Simulation summary

HSE gives MgCdS2 [P3m1] (+2% biaxial strain in the (10-10) plane, other dimensions held) a calculated band gap of 2.83 eV.
In the lab, PbZrO3 (Pbam) shows a density of 8.3 g/cm³. r²SCAN predicts that PbZrO3 [R-3] has a calculated density of 6.672 g/cc, a mean NN distance of 2.134 Å, a unit-cell parameter a of 5.561 Å, a c of 19.32 Å and a ⟨d⟩ from the Zr site to its 6 NNs of 2.105 Å.
GGA-PBEsol predicts that Ba1 Co1 Zn3 [Pm-3m, #221] has a cell volume per atom of 20.5 A^3/atom.
GGA-PBEsol gives Fe5 Ta4 Ti1 [P4/mmm, #123] ((001) biaxial strain, ε∥ = +2.4%, ε⊥ = 0) a mean NN distance of 2.643 Å, a shortest bond length from Fe to its first coordination sphere of 2.629 Å and a longest center-to-vertex distance in the Fe coordination polyhedron of 3.077 Å.
LAK predicts that Mg1 Mn1 N1 Ni2 [P4/mmm, #123] has a density of states within about 0.2 eV of the Fermi energy of 0.452 states/eV per atom, a degree of spin polarisation around EF of -43.23 % and a maximum spin magnetic moment on a single atom of 3.666 μ_B.
SevenNet-l3i5 (machine-learned potential) predicts that Ag1 Cu2 In1 Pd2 [P-6m2, #187] has a lowest Γ-point phonon frequency excluding acoustic modes (imaginary reported as negative) of -57.54 cm-1.
GGA-PBEsol predicts that bixbyite In2O3 [Ia-3, #206] (biaxially strained by -0.75% in the (111) plane) has an energy relative to the unstrained structure of 1.217 meV atom⁻¹ and a mean in-plane stress σ∥ (positive = tensile) of -1.865 GPa.
Measurements on O2 Ta1 (I41/a) find a volume of 11.31 Å³/atom (diffraction). BEEF-vdW gives O2 Ta1 [R-3m, #166] (remark: doubtful: it relaxed to a cell whose proportions differ from the given one's by over 8%) a cell volume per atom of 13.5 A^3/atom.
HSE gives Ba2 I6 Sr1 [P-62m, #189] an elastic stiffness coefficient c33 of 31.29 GPa, an elastic stiffness coefficient c44 of 13.28 GPa, a Poisson's ratio from the Hill-averaged bulk and shear moduli of 0.322, an aggregate compressional wave velocity VP of 2.692 km/s, a polycrystalline shear wave velocity of 1.380 km/s and a Debye temperature ΘD from the average sound velocity of 133.7 K.
HSE gives Pd2 Pt1 Sc4 Zn1 [R-3m, #166] a density of states within about 0.2 eV of the Fermi energy of 0.510 states/eV per atom.
vdW-DF2 gives Au1 Cu2 Ga1 Se4 [I-42m, #121] (biaxially strained by -1% in the (100) plane) a calculated band gap of 0.00 eV.
r²SCAN predicts that Al4 Mo1 Pt2 [R-3m, #166] (at the lattice parameters of CrPt2Al4) has a mean NN distance of 2.523 Å and a ⟨d⟩ from the Mo site to its 14 NNs of 2.803 Å.
vdW-DF2 predicts that cubic pyrochlore Ca2Ta2O7 has an isotropic shear modulus μ (Hill approximation) of 95.16 GPa, an E_Hill of 234.1 GPa, an elastic stiffness coefficient c11 of 258.0 GPa, an elastic stiffness coefficient c12 of 87.54 GPa and an elastic stiffness coefficient c44 of 102.4 GPa.
HSE predicts that I3 Lu1 O9 [P21/c, #14] (at the lattice parameters of EuI3O9) has a calculated band gap of 5.35 eV.
GGA-PBEsol gives Al1 Nb1 O6 Pb2 [Fm-3m, #225] a calculated Eg (direct) of 2.607 eV.
r²SCAN gives La3 N2 Sn1 [I4/mmm, #139] (2 GPa) a density of states within about 0.2 eV of the Fermi energy of 0.492 states/eV per atom.